Calculations on BaNiSn2Ge [I4mm] with DFT (r2SCAN) yield a volume per atom of 23.7 Å³ per atom. Calculations on AlMnPtRh [I-4m2, #119] with DFT (r2SCAN) yield a volume per atom of 14.1 Å³ per atom. Calculations on Cd2(OH)3Cl [Pnma] with DFT (r2SCAN) yield a volume per atom of 14.0 Å³ per atom. Experiment gives it a volume of 13.99 Å³/atom (diffraction). With r2SCAN+rVV10, we obtain for FKSe2Zr [P21/m, #11] a volume per atom of 24.8 Å³ per atom. With r2SCAN+rVV10, we obtain for As2Bi2Ca5 [Cmce, #64] a volume per atom of 28.8 Å³ per atom. With r2SCAN+rVV10, we obtain for NaPaRb2S4 [P2/m, #10] a volume per atom of 27.6 Å³ per atom. With r2SCAN+rVV10, we obtain for GaNaSe4Zn2 [I-42m, #121] a volume per atom of 24.3 Å³ per atom. Calculations on Ni5TaZn2 [I4/mmm, #139] with DFT (r2SCAN) yield a volume per atom of 11.8 Å³ per atom. Calculations on Se2SnY3 [C2/c, #15] with r2SCAN+rVV10 yield a volume per atom of 25.9 Å³ per atom. With r2SCAN+rVV10, we obtain for Cu3SbTe4 [Pmn21, #31] a volume per atom of 27.4 Å³ per atom. Calculations on Sn2Sr [R-3m, #166] with DFT (r2SCAN) yield a volume per atom of 34.6 Å³ per atom. With DFT (r2SCAN), we obtain for CaFeIrP2 [I-4m2, #119] a volume per atom of 15.7 Å³ per atom.